DFT results

aluminum chloride in C2/m, -1% uniaxial deformation along [010]
functional: PBE+D3(BJ)
total energy per atom referenced to zero strain: 0.526 meV/atom
uniaxial stress (tension positive): -0.698 GPa

GeSb$_{2}$Se$_{4}$, nanosheet
functional: rev-vdW-DF2
remark: doubtful
valence band maximum below the vacuum level: 5.81 eV

bridgmanite (MgSiO3) in Pnma
functional: PBEsol
distance from silicon to the furthest atom in its first coordination sphere: 1.807 Å

In$_{2}$GaAs$_{3}$ (indium gallium arsenide) in Imm2, biaxial ε$_{∥}$ = +2%, (001) plane
functional: PBE
distance from arsenic to the furthest atom in its first coordination sphere: 2.692 Å
(001) out-of-plane strain: -2.054 %

ReMo3Se8 in Pmm2
functional: SCAN
remark: doubtful: it includes the strain energy of another functional's geometry
ΔE$_{f}$: -0.52 eV/atom

NbS$_{2}$Se$_{6}$W$_{3}$ in Cm, biaxial ε$_{∥}$ = +0.8%, (001) plane
functional: PBE+D3(BJ)
remark: doubtful: the average over energy may be far from the value at the Fermi level itself, and can even change the other way
average DOS within approximately ±0.4 eV of the Fermi level: 0.270 states/eV per atom

ordered In$_{0.5}$Ga$_{0.5}$S, nanosheet, in-plane strain: -1%, biaxial
functional: PBEsol
electron effective mass m*: 0.22 m_0

CdSSeZn in P3m1
functional: LDA
remark: without LO-TO splitting
ω$_{max}$(Γ): 290 cm⁻¹

γ′-AlPt$_{3}$
functional: r²SCAN+rVV10
average DOS within approximately ±0.2 eV of the Fermi level: 0.633 states/eV per atom
mean magnitude of the group velocity on the Fermi surface: 4.018 10⁵ m/s

B2NP in P3m1
functional: r²SCAN+D3(BJ)
average DOS within approximately ±0.4 eV of the Fermi level: 0.221 states/eV per atom

AsBaCo$_{2}$O$_{8}$P in R3
functional: r2SCAN
remark: doubtful: the run may have ended in a false, metastable or unconverged electronic or spin state
average DOS within approximately ±0.4 eV of the Fermi level: 0.275 states/eV per atom
spin polarization P close to the Fermi level: -100 %
maximum spin magnetic moment on a single atom: 2.709 μB

theta-Al$_{2}$O$_{3}$ in C2/m, biaxial ε$_{∥}$ = -2%, (001) plane
functional: PBEsol
remark: doubtful
total energy per atom referenced to zero strain: 9.096 meV/atom

Mo6Co8Ni8Ge7 in Fm-3m
functional: PBE
volume per atom: 12.6 Å³ per atom

B$_{6}$Ca$_{2}$MnO$_{12}$ in R$\bar{3}$
functional: PBE+U
ΔE$_{f}$: -2.92 eV/atom

NiMgTi$_{2}$O$_{6}$ (nickel magnesium titanium oxide) in R3
functional: PBEsol
calculated bandgap energy: 1.20 eV

intermetallic CoMn in Pm$\bar{3}$m
functional: RPBE
average DOS within approximately ±0.2 eV of the Fermi level: 0.967 states/eV per atom
spin polarization P close to the Fermi level: 80.92 %
maximum spin magnetic moment on a single atom: 2.812 μB

Co$_{3}$Pt$_{2}$Si$_{10}$ (cobalt platinum silicide) in I4/mmm
functional: PET-OMat-S (machine-learned potential)
elastic stiffness constant C$_{44}$: 49.81 GPa
ν$_{H}$: 0.348
polycrystalline longitudinal sound velocity: 5.617 km/s
aggregate shear-wave velocity V$_{S}$: 2.712 km/s
θ$_{D}$ from the mean sound velocity: 375.7 K

ordered Cd$_{0.5}$Hg$_{0.5}$Se in P$\bar{4}$m2
functional: Stillinger-Weber (force field)
total energy with respect to the P3m1 structure: -0.05 meV/atom

fcc Ni
functional: r2SCAN
elastic stiffness constant C$_{12}$: 171.3 GPa
elastic stiffness constant C$_{44}$: 146.9 GPa
maximum spin magnetic moment on a single atom: 0.776 μB
experimental value: C12 = 150.8 GPa (0 K), C44 = 124.7 GPa (single crystal, 293 K, adiabatic), ordered moment = 0.62 μB (for Ni, neutron scattering)

K2TeOF4 in Cmcm
functional: r2SCAN
remark: doubtful
orientationally averaged effective hole mass (harmonic average): 6.189 m_0

GeIr$_{2}$Pd$_{2}$Si in P$\bar{6}$m2
functional: PBE
volume per atom: 14.4 Å³ per atom

quaternary Heusler CoMnNiSn
functional: PBE
ΔE$_{f}$: -0.10 eV/atom

FeCoPtNi in Pmmm, +1.6% biaxial strain in the (001) plane, other dimensions held
functional: SCAN
average DOS within approximately ±0.2 eV of the Fermi level: 0.448 states/eV per atom
mean magnitude of the group velocity on the Fermi surface: 4.841 10⁵ m/s
spin polarization P close to the Fermi level: -34.08 %
maximum spin magnetic moment on a single atom: 3.264 μB

GeS, sheet, +1.5% uniaxial strain along a shortest lattice vector, other dimensions held
functional: PBE+D3
valence band maximum below the vacuum level: 5.13 eV

In2AlN2Sb in Pm
functional: PET-OMat-S (machine-learned potential)
polycrystalline shear modulus in the Voigt-Reuss-Hill approximation: 22.08 GPa
aggregate Young's modulus Y (VRH): 59.69 GPa

LaPt$_{2}$Si (lanthanum platinum silicide) in R$\bar{3}$m
functional: PBE
ΔE$_{f}$: -0.97 eV/atom

ordered PbS$_{0.5}$Se$_{0.5}$, nanosheet, in-plane strain: +1.5%, biaxial
functional: PBEsol
remark: doubtful
valence band maximum below the vacuum level: 4.59 eV

ordered Sn$_{0.5}$Si$_{0.5}$C in P3m1
functional: HSE06@PBE
calculated bandgap energy: 1.87 eV

Nb$_{2}$C (niobium carbide) in P$\bar{3}$m1, biaxial ε$_{∥}$ = +0.5%, (0001) plane
functional: PBEsol
lattice constant a: 3.126 Å
c lattice constant: 4.932 Å
ρ: 7.872 g/cm3
⟨d$_{NN}$⟩: 2.185 Å
shortest bond length from C to its first coordination sphere: 2.185 Å
distance from carbon to the furthest atom in its first coordination sphere: 2.185 Å
experimental value: unstrained Nb2C (Mo2C type, P-3m1): density = 7.85 g/cm³ (x-ray); unstrained Nb2C (Mo2C type, pseudohexagonal, P-3m1): a = 3.128, c = 4.974 Å

CdZn$_{2}$Te$_{3}$ (cadmium zinc telluride) in I$\bar{4}$m2, [001], [110] shear strain component = +4.5%
functional: HSEsol
calculated E$_{g}$ (direct): 1.759 eV

ordered Mg$_{0.75}$Zn$_{0.25}$O in Pm$\bar{3}$m
functional: PBE
remark: doubtful
orientationally averaged effective hole mass (harmonic average): 0.816 m_0

ordered In$_{0.5}$Ga$_{0.5}$N in Pmc2$_{1}$, -1.5% strain applied along the [001] axis
functional: HSE06@PBE
calculated bandgap energy: 1.48 eV
experimental value: In0.5Ga0.5N (alloy, wurtzite, P63mc): band gap = 1.75 eV (film, 295 K, optical absorption)